First-principles data

PBEsol gives Ta$_{2}$Cu$_{3}$ (#139) a V/N of 14 Å^3/atom.

rev-vdW-DF2 predicts that Sn2PtSe6 (C2/m) (+1% biaxial strain in the (001) plane) has a V/N of 25 Å^3/atom.

PET-OMAD-S+D3(BJ) (machine-learned potential) predicts that InAlPAs (#156) (+1.5% uniaxial strain along [1-100]) has a V/N of 24 Å^3/atom.

PET-OMat-S (machine-learned potential) gives Y$_{3}$PdAg$_{2}$ (#123) a V/N of 23 Å^3/atom.

PBEsol predicts that Cu$_{4}$Al (#87) has a V/N of 12 Å^3/atom.

TM gives antifluorite Be$_{2}$Si a V/N of 12 Å^3/atom.

PBEsol predicts that VCo$_{5}$Cu$_{2}$ (#139) (remark: doubtful) has a V/N of 11 Å^3/atom.

MACE-MPA-0 (machine-learned potential) gives Ru$_{3}$Ir$_{4}$ (#139) a V/N of 14 Å^3/atom.

PET-OMat-S (machine-learned potential) gives ScCo$_{3}$B$_{2}$ (#191) a V/N of 10 Å^3/atom. Experiment gives it a volume of 10.23 Å³/atom (diffraction).

r2SCAN predicts that AgBiSiSe4 (C2) (C2 order) has a V/N of 28 Å^3/atom.

HSE06+D3 predicts that C$_{6}$H$_{10}$BrNPbS$_{2}$ (#2) has a V/N of 12 Å^3/atom.

vdW-DF-cx gives In2Pb (Fm-3m) a V/N of 33 Å^3/atom.

BEEF-vdW predicts that YNi$_{2}$B$_{2}$ (#70) has a V/N of 13 Å^3/atom.

rVV10 predicts that C$_{7}$H$_{5}$NO$_{5}$ (#2) has a V/N of 10 Å^3/atom. Experimentally, it has a volume of 10.21 Å³/atom (298 K, diffraction).

r²SCAN+rVV10 predicts that Hf3PtS6Se2 (C2/m) has a V/N of 22 Å^3/atom.

r²SCAN+D3(BJ)-ATM predicts that C$_{7}$H$_{6}$BrN$_{3}$O$_{4}$S$_{2}$ (#1) has a V/N of 11 Å^3/atom.

PBEsol gives CaI$_{2}$ (#62) a V/N of 40 Å^3/atom.

PET-OMat-S (machine-learned potential) predicts that A-type La$_{2}$O$_{3}$ (+2% uniaxial strain along [11-20]) has a V/N of 17 Å^3/atom. Experimentally, unstrained La2O3 (Ia-3) has a volume of 18.62 Å³/atom (diffraction).

MACE-MPA-0 (machine-learned potential) gives RuPd$_{4}$IrSi$_{3}$ (#38) a V/N of 14 Å^3/atom.

rVV10 gives C6H18Cl4P2Si (P21/c) a V/N of 11 Å^3/atom. Experimentally, it has a volume of 11.17 Å³/atom (120 K, diffraction).

r2SCAN gives Pu2C3-type Y$_{2}$C$_{3}$ (-3% uniaxial strain along [110]) a V/N of 14 Å^3/atom.

SevenNet-0 (machine-learned potential) predicts that CaN$_{6}$ (#70) (-2.4% biaxial strain in the (100) plane) has a V/N of 13 Å^3/atom.

PBEsol predicts that Cu$_{2}$ZnSiS$_{2}$Se$_{2}$ (#42) has a V/N of 19 Å^3/atom.

r2SCAN predicts that Pb$_{2}$BiNbO$_{6}$ (#12) has a V/N of 15 Å^3/atom.